Simulation summary

- SnPb₅S₅Te in P3m1, #156, (11-20) in-plane biaxial strain of -1%: r2SCAN+rVV10 lattice constant a 4.110 Å, lattice constant c 22.63 Å, density 7.168 g/cm³, mean distance to the nearest neighbour 2.865 Å, shortest distance from S to its first shell of neighbours 2.834 Å, longest distance from S to its first shell of neighbours 3.218 Å
- AlCuNi₂ in P4/mmm, #123: DFT-HSE06 (remark: doubtful: it includes the strain energy of another functional's geometry) formation energy -0.39 eV/atom [expt.: AlCuNi2 (alloy, Pm-3m): formation enthalpy = -155.6 kJ/mol (high-temperature direct reaction calorimetry)]
- IrFe₃Rb₂As₄ in C222, #21: DFT-r2SCAN (remark: doubtful) density of states within about 0.4 eV of the Fermi level 0.517 states/eV per atom, spin polarisation near the Fermi level -2.58 %, highest zone-centre vibration of the computed cell 284.1 cm⁻¹, largest spin moment on one atom 2.873 μB, energy of mixing from RbIr2As2 and RbFe2As2 in the I4/mmm structure -58.31 meV/atom
- Au2ZrCl6 in P-3m1: SCAN volume 34.2 Å³/atom
- YLuLi₂Se₄ in P2/m, #10: DFT-r2SCAN calculated smallest direct gap 2.027 eV
- SrYCd4 in I-4m2, on the lattice of SrYGa4: DFT-HSE06 (remark: without LO-TO splitting) highest zone-center phonon 270 cm-1
- Ga₆As₅Sb in Pmm2, #25: PET-OMat-S+D3(BJ) (machine-learned potential) volume 23.9 Å³/atom
- RhMo₂ in Fd-3m, #227: DFT-PBEsol density of states within about 0.2 eV of the Fermi level 0.675 states/eV per atom
- BaLiSb in P-6m2, #187: DFT-PBEsol (remark: without LO-TO splitting) highest zone-center phonon 354 cm-1
- ordered Cs₀.₅K₀.₅MgAs in P4mm, #99: DFT-PBEsol elastic constant C13 12.71 GPa, elastic constant C33 24.13 GPa, elastic constant C44 9.61 GPa, Poisson's ratio (Hill average) 0.223, longitudinal speed of sound in a polycrystal 3.433 km/s, transverse speed of sound in a polycrystal 2.050 km/s
- ordered AuGaS₁.₅Se₀.₅ in C2, #5: GAM (remark: doubtful: this method may have relaxed the cell to another structure than the given one) calculated smallest direct gap 1.657 eV
- CdScTlF₆ in P312, #149, using the CsScCdF₆ cell parameters: DFT-HSE06 (remark: without LO-TO splitting) highest zone-center phonon 470 cm-1
- B₅N₃PAs in Imm2, #44, ε_biax = +4.5% in the (100) plane, all other strains zero: mBEEF energy relative to the unstrained cell 61.46 meV/atom, mean in-plane stress, positive in tension 24.51 GPa
- Zn₆Se₅S in P31m, #157: DFT-HSE06 calculated band gap 2.61 eV
- SnAgCu in P4/nmm, #129: DFT (LDA) formation energy 0.12 eV/atom
- CdPt₃ in P-6m2, #187: DFT-PBEsol volume 15.8 Å³/atom
- CClN in Pmmn, #59, at 3 GPa: HSE06+D3 volume 17.0 Å³/atom [expt.: CClN (Pmmn) at ambient pressure: volume = 21.63 Å³/atom (diffraction)]
- RuWVTa in P4mm, #99, [110] axis strained by -4.5%, remaining dimensions unchanged: DFT-HSE06 (remark: without LO-TO splitting) highest zone-center phonon 335 cm-1
- Ga₂Ba₃O₆ in I4/mmm, #139, using the Sr₃Ga₂O₆ cell parameters: r2SCANh calculated smallest direct gap 3.052 eV
- alpha-platinum dioxide in P6₃mc, #186: B3LYP calculated band gap 3.24 eV [expt.: PtO2 (P-3m1): band gap = 1.3 eV (film, optical)]
- ordered Sn₀.₆Si₀.₃Ge₀.₁ in R3m, #160: PET-OMAD-S (machine-learned potential) formation energy 0.11 eV/atom
- α′-Ag3In in Pm-3m, +3.6% shear strain between [110] and [001]: DFT (LDA) (remark: without LO-TO splitting) highest zone-center phonon 169 cm-1
- α-tin monosulfide in Pnma, #62: DFT-r2SCAN lowest optical phonon at the zone centre (negative if imaginary) 38.20 cm⁻¹
- ZrNi2Si2 in I4/mmm: HSEsol lowest optical phonon at the zone centre (negative if imaginary) 178.4 cm⁻¹
- Cr₂TiMo₃V₆ in Immm, #71: DFT-PBEsol density of states within about 0.4 eV of the Fermi level 1.146 states/eV per atom, shear modulus (Hill average) 50.37 GPa, Young's modulus (Hill average) 140.4 GPa, highest zone-centre vibration of the computed cell 311.0 cm⁻¹, energy of mixing from V2MoCr and V2MoTi in the Fm-3m structure 6.063 meV/atom, Poisson's ratio (Hill average) 0.393
- GaWTaTi in F-43m, #216: DFT-HSE06 longitudinal speed of sound in a polycrystal 4.853 km/s, transverse speed of sound in a polycrystal 2.396 km/s, elastic Debye temperature 316.8 K
- ordered Cd₀.₈Hg₀.₂S in I-4m2, #119: DFT (LDA) hole mass (harmonic mean over directions) 0.218 m_e
- Ge₃C in P3m1, #156: PET-MAD-S 1.6 (machine-learned potential) formation energy 0.56 eV/atom
- PbBi₂CdO₆ in R3, #146: DFT-HSE06 (remark: without LO-TO splitting) highest zone-center phonon 579 cm-1
- Co₃YB₂ in P6/mmm, #191, using the ScCo₃B₂ cell parameters: DFT-PBEsol (remark: doubtful) Drude plasma energy (mean over directions) 4.790 eV, Drude plasma energy (along c) 7.449 eV, resistivity times mean free path, ρλ (mean over directions) 10.06 10⁻¹⁶ Ω m², resistivity times mean free path, ρλ (along c) 4.329 10⁻¹⁶ Ω m²
- SrGaTlS4 in P4/nbm: rMS-RPBEl electron effective mass 0.39 m_e
- Ni₃Sb in Pm-3m, #221: SevenNet-0 (machine-learned potential) lowest optical phonon at the zone centre (negative if imaginary) 106.8 cm⁻¹